CuMnSb in I-4m2, -1% biaxial strain in the (001) plane by PBE -> cell volume per atom 18.7 A^3/atom
CoAg in R-3m, spins alternating (11-20) planes by WC -> cell volume per atom 13.9 A^3/atom
NaP2BiSe6 in P21, +1% biaxial strain in the (001) plane by MACE-MPA-0 (machine-learned potential) -> cell volume per atom 27.4 A^3/atom
Bi8Se3P in P3m1 by rVV10 -> cell volume per atom 31.7 A^3/atom
B2NAs in C2/m by rVV10 -> cell volume per atom 11.3 A^3/atom
Bi2O3 in Fdd2 by PET-MAD-S 1.6+D3(BJ) (machine-learned potential) -> cell volume per atom 16.6 A^3/atom [measured: Bi2O3 (P-421c): volume 16.91 Å³/atom (diffraction)]
WMoAl10 in P312 by SevenNet-l3i5 (machine-learned potential) -> cell volume per atom 15.5 A^3/atom
Bi2Te in P-3m1 by GFN1-xTB (tight binding) -> cell volume per atom 31.5 A^3/atom
SrCd2Sb2 in P-3m1 by PBE -> cell volume per atom 31.5 A^3/atom [measured: volume 30.04 Å³/atom (diffraction)]
rock-salt BaSe in Fm-3m by r²SCAN -> cell volume per atom 37.0 A^3/atom [measured: volume 35.94 Å³/atom (diffraction)]
Pb3HgS2Se2 in Cm by PBE -> cell volume per atom 33.8 A^3/atom
Al3GaP4 in P-43m by GFN1-xTB (tight binding) -> cell volume per atom 21.7 A^3/atom
GaAl2N3 in P3m1 by PBE+D3(BJ) -> cell volume per atom 11.0 A^3/atom
MgSc2S4 in Fd-3m, -1.5% biaxial strain in the (001) plane by PET-OMat-S (machine-learned potential) -> cell volume per atom 21.6 A^3/atom [measured: unstrained MgSc2S4 (Fd-3m): volume 21.43 Å³/atom (diffraction)]
MnFePdNi5 in P4/mmm, -0.75% biaxial strain in the (001) plane by PBEsol -> cell volume per atom 11.3 A^3/atom
Zn4SnSiO8 in F-43m by PBE+D3(BJ) -> cell volume per atom 10.8 A^3/atom
LaTi2SbO6 in Cm by PBEsol -> cell volume per atom 12.3 A^3/atom
K2PbSnBr6 in P4/m, at 4 GPa by PBE+D3 -> cell volume per atom 32.7 A^3/atom
KMgScN2 in P-4m2, at 3 GPa by PET-OMAD-S (machine-learned potential) -> cell volume per atom 17.8 A^3/atom
Mn in Im-3m by MEAM (force field) -> cell volume per atom 12.5 A^3/atom [measured: Mn (I-43m): volume 12.21 Å³/atom (298 K, diffraction)]
LaLuAl2O6 in R32 by MACE-MPA-0 (machine-learned potential) -> cell volume per atom 10.6 A^3/atom
ScBN2 in C2/m by rev-vdW-DF2 -> cell volume per atom 9.2 A^3/atom
AgAuBr2 in P3m1, at 1.5 GPa by PBE+D3(BJ) -> cell volume per atom 24.9 A^3/atom
RuNbN in P3m1 by PBEsol -> cell volume per atom 12.5 A^3/atom